GeS [P213] by DD-r²SCANH with spin-orbit coupling -> theoretical band gap 2.6 eV [lab value: GeS (orthorhombic): band gap = 1.6 eV (indirect)]
VZn2N3 [Cmc21] by evGW0 -> theoretical band gap 2.7 eV [lab value: VZn2N3 (alloy, P63mc): band gap = 2.15 eV (film, optical transmittance edge)]